Formula & Space group & Case & Functional & Remark & Result & expt. \\
\hline
NbW$_{2}$Mo & Pm & - & r2SCAN & - & shortest distance from Mo to its first shell of neighbours 2.756 Å; longest distance from Mo to its first shell of neighbours 2.793 Å & - \\
Ga$_{3}$AlN$_{4}$ & Pm & at a pressure of 4 GPa & LDA & - & volume 10.7 Å³/atom & - \\
w-indium(III) nitride & - & +0.5% isotropic strain within the (0001) plane & PBE+D3 & - & volume 16.1 Å³/atom & unstrained InN (P63mc): volume = 15.39 Å³/atom (diffraction) \\
Pb$_{2}$HfTiO$_{6}$ & P4mm & -1% isotropic strain within the (001) plane & PET-OMat-S (machine-learned potential) & - & energy relative to the unstrained cell 1.523 meV/atom; mean in-plane stress, positive in tension -1.636 GPa & - \\
Zr4Co7Ge6 & Im-3m & - & LDA & - & volume 13.5 Å³/atom & - \\
Mg2Sb2O7 & C2/m & - & LDA & doubtful: it includes the strain energy of another functional's geometry & energy of formation -1.82 eV/atom & - \\
CdCuO2 & R3m & - & SevenNet-l3i5 (machine-learned potential) & - & bulk modulus 104 GPa & - \\
PbMgSeTe & P3m1 & - & r²SCAN+rVV10 & - & volume 36.2 Å³/atom & - \\
Sc2AlGaSiO8 & Cm & +1% biaxial strain in the (010) plane & PET-MAD-S 1.6 (machine-learned potential) & - & volume 10.5 Å³/atom & - \\
InAl$_{2}$Sb$_{3}$ & P3m1 & - & PBE & - & volume 32.2 Å³/atom & - \\
yttrium platinum bismuthide (YPtBi) & F$\bar{4}$3m & [001] axis strained uniaxially by +1.6% & LDA & - & lowest optical phonon at the zone centre (negative if imaginary) 121.9 cm⁻¹ & - \\
W$_{2}$Mo$_{2}$GeSi$_{7}$ & P4mm & +1.2% isotropic strain within the (001) plane & PET-OMat-S (machine-learned potential) & - & energy relative to the unstrained cell 5.340 meV/atom; mean in-plane stress, positive in tension 5.044 GPa & - \\